Simulation summary

Fe2Co5Ni [P4/mmm], -2% uniaxial strain along [001] by DFT (PBEsol) → magnetic moment per atom 1.66 Bohr magnetons per atom
HgZnSe$_2$ [P3m1] by PBE+D3(BJ) → softest optical mode frequency at q = 0 (negative if unstable) 27.08 cm^-1
NbSn$_2$Te$_6$ [C2/m] by PET-OMat-S (machine-learned potential) → ΔE$_f$ -0.20 eV/atom
InGaS$_2$ [P$\bar{6}$m2] by optB86b-vdW → ΔE$_f$ -0.66 eV/atom
wurtzite carborundum by DFT (PBEsol) → effective mass of electrons 0.35 mₑ; vs experiment: SiC (alpha, wurtzite, P63mc): electron mass = 0.6 m_e (300 K)
BTiN$_2$Cl [I$\bar{4}$m2] by PET-MAD-S 1.6 (machine-learned potential) → elastic stiffness coefficient c$_{11}$ 140.4 GPa, elastic stiffness coefficient c$_{12}$ 158.1 GPa, elastic stiffness coefficient c$_{13}$ 91.54 GPa, elastic stiffness coefficient c$_{33}$ 317.9 GPa, elastic stiffness coefficient c$_{44}$ 0.39 GPa
1T-niobium(IV) telluride [P$\bar{3}$m1], +3% equibiaxial strain in (0001), other strain components zero by PBE+D3(BJ) → density of electronic states g(E) within roughly 0.2 eV on either side of the Fermi level 0.694 states/eV per atom, Fermi-surface average of v$_F$ 4.165 10⁵ m/s, strain-induced change in total energy 19.34 meV atom⁻¹, avg. in-plane stress (+ = tension) 3.796 GPa
rhombohedral perovskite BiAlO$_3$, under +1.8% shear between [0001] and [1$\bar{1}$00] by DFT (PBE) (remark: doubtful) → effective mass of electrons 0.41 mₑ
GeBi3SbTe7 [P3m1], -1.5% biaxial strain in the (0001) plane by rev-vdW-DF2 → relative change in the (0001) interplanar spacing 1.703 %
cubic perovskite calcium titanium trioxide by HSE03 → calculated band-gap energy 3.14 eV; vs experiment: CaTiO3 (perovskite, Pnma): band gap = 3.56 eV
CrMnTe$_2$ [P$\bar{3}$m1], at the lattice parameters of CrFeTe$_2$ by DFT (PBE) → density of electronic states g(E) within roughly 0.2 eV on either side of the Fermi level 1.183 states/eV per atom, Fermi-surface average of v$_F$ 2.292 10⁵ m/s, spin polarization ratio near the Fermi energy -34.04 %, largest single-site spin moment (m$_{max}$) 2.850 μ_B
Ba$_2$SrTi$_3$O$_9$ [P$\bar{3}$m1] by hybrid DFT (HSE06) → calculated band-gap energy 3.25 eV
CsAuAgCl$_3$ [Ama2], +3.6% equibiaxial strain in (001), other strain components zero by BLYP → calculated band-gap energy 2.06 eV
Ni (nickel) by MS2 (remark: doubtful: it includes the strain energy of another functional's geometry) → E − E$_{bcc}$ -128.0 meV atom⁻¹
Mo$_2$Se$_3$Te [P$\bar{3}$m1], P$\bar{3}$m1 ordering, 24% unlike pairs by LDA (VWN) → calculated band-gap energy 0.22 eV; vs experiment: Mo2Se3Te (alloy, P63/mmc): optical gap = 1.42 eV (1 layer, photoluminescence peak)
β-tridymite silicon(IV) oxide, (11$\bar{2}$0) in-plane biaxial strain of -1% by DFT (PBE) → lattice constant a 5.280 Å, c lattice constant 8.573 Å, density 1.909 g cm⁻³, ⟨d$_{NN}$⟩ 1.618 Å, distance from silicon to the closest atom in its first coordination shell 1.615 Å, maximum distance from Si to its first-shell neighbors 1.622 Å; vs experiment: unstrained SiO2 (high tridymite, P63/mmc): density = 2.2 g/cm³ (high-temperature form); unstrained SiO2 (high-tridymite, hexagonal, P63/mmc): a = 5.03, c = 8.22 Å
BaSrPCl [P4/mmm] by DFT (PBEsol) → mean atomic volume 30.3 Å^3/atom
HfZrNb$_2$N$_4$ [Pmmm], (100) in-plane biaxial strain of +0.75% by DFT (PBE) → maximum distance from Zr to its first-shell neighbors 2.274 Å, relative change in the (100) interplanar spacing -0.730 %
CrTaO$_4$ (chromium(III) tantalate) [Pmn2$_1$], collinear AFM, moments changing sign from one (001) plane to the next by DFT (r2SCAN) → magnetic moment per atom 0.00 Bohr magnetons per atom
NiAl$_3$ (nickel trialuminide) [R$\bar{3}$m], (0001) in-plane biaxial strain of +0.75% by DFT (PBEsol) → relative change in the (0001) interplanar spacing -0.592 %
NbN [Fm-3m] by revPBE → mean atomic volume 10.8 Å^3/atom; vs experiment: volume = 10.50 Å³/atom (diffraction)
zinc-blende ZnS, +1% uniaxial deformation along [110] by DFT (PBE) → mean atomic volume 20.3 Å^3/atom; vs experiment: unstrained ZnS (F-43m): volume = 19.09 Å³/atom (diffraction)
ZrNCl (zirconium chloronitride), 2D sheet, biaxial in-plane strain ε = -2.4% by DFT (r2SCAN) → EA 4.07 eV
HfSnCl8 [P2], on the lattice of HfTiCl8 by DFT (LDA) → calculated lowest direct band-gap energy E$_{dir}$ 2.234 eV